Calculations on magnesium metasilicate ilmenite ((0001) in-plane biaxial strain of +3%, no out-of-plane cell relaxation) with HSE06+D3(BJ)-ATM yield a computed energy band gap of 7.05 eV. In experiments on unstrained MgSiO3 (enstatite, Pbca), the band gap is 8.8 eV (300 K, normal-incidence specular reflectance). With GGA-PBE, we obtain for KNaPdF4 (Fmm2, orthorhombic) (cell parameters taken from KNaNiF4) a computed energy band gap of 0.00 eV. Calculations on Ga4NPAs2 (Aem2) with HSE06@PBE yield a computed energy band gap of 1.21 eV. Calculations on ordered Hf0.5Zr0.5O2 (Pc, monoclinic) ((001)-plane biaxial strain: -2.4%) with HSE06@PBE yield a computed energy band gap of 6.07 eV. With HSE06@PBE, we obtain for CsRbZrCl6 (F-43m) (-0.8% uniaxial strain along [110]) a computed energy band gap of 5.35 eV. Calculations on Y2Se2HI (Pmm2, orthorhombic) ((010)-plane biaxial strain: +3%) with HSE06@PBE yield a computed energy band gap of 1.12 eV. Calculations on BiSb3SeTe5 (R3m) with PBE+D4 (remark: doubtful: the gap is so narrow that the bands may be crossed or inverted) yield a computed energy band gap of 0.08 eV. Calculations on MgZrF6 (Fm-3m) (at 5 GPa) with PW91 yield a computed energy band gap of 7.00 eV. Calculations on GeSi5N8 (Pm) with rev-vdW-DF2 yield a computed energy band gap of 4.06 eV. Calculations on Ba2TiSnO6 (Fm-3m, cubic) ((001)-plane biaxial strain: +1.2%) with GGA-PBEsol yield a computed energy band gap of 2.82 eV. With GGA-PBE, we obtain for W2GeSiTe8 (Pmmm, orthorhombic) a computed energy band gap of 0.00 eV. With GGA-PBEsol, we obtain for SrPbSn2O6 (Pmn2_1, orthorhombic) (cell parameters taken from SrPbRu2O6) a computed energy band gap of 1.80 eV. With GGA-PBE, we obtain for ordered In0.75Ga0.25As (Pmm2, orthorhombic) (remark: doubtful: the cell isn't fully relaxed) a computed energy band gap of 0.00 eV. In the lab, In0.75Ga0.25As (alloy, F-43m) shows a band gap of 0.57 eV (12 K, band-to-band photoluminescence peak). With RPBE, we obtain for germanium (I4/mmm, tetragonal) (initial space group: Immm) a computed energy band gap of 0.00 eV. With LDA, we obtain for PbSnSTe (Amm2, orthorhombic) a computed energy band gap of 0.36 eV. With LAK, we obtain for cubic rubidium copper trifluoride (cell parameters taken from RbMnF3) a computed energy band gap of 0.00 eV. Calculations on ordered Mg0.375Zn0.625Te (Pmm2, orthorhombic) (Pmm2 ordering, 25% unlike pairs) with HSE06@PBE yield a computed energy band gap of 2.30 eV. Calculations on SnGe2S3 (Cm, monoclinic) with PBE0@PBE yield a computed energy band gap of 1.83 eV. With GGA-PBEsol, we obtain for cubic cesium tin bromide (Pm-3m, cubic) a computed energy band gap of 0.19 eV. Calculations on Ce3ZrO8 (C2/m) (at 10 GPa) with HSE yield a computed energy band gap of 3.85 eV. Calculations on PtAgCuAl (Pmmm, orthorhombic) with GGA-PBEsol yield a computed energy band gap of 0.00 eV. With HSE06@PBE, we obtain for InNbC2 (P6_3mc, hexagonal) ((11-20) in-plane biaxial strain of +2.4%, no out-of-plane cell relaxation) a computed energy band gap of 1.26 eV. With HSEsol, we obtain for TiGeSi2O8 (P3m1, trigonal) (at a pressure of 15 GPa) a computed energy band gap of 6.33 eV. Calculations on arsenic triiodide (R-3, rhombohedral) (-1% uniaxial deformation along [1-100]) with PBE0@PBE yield a computed energy band gap of 3.49 eV. In the lab, unstrained AsI3 (R-3) shows a band gap of 2.54 eV (single crystal, linear extrapolation to 0 K).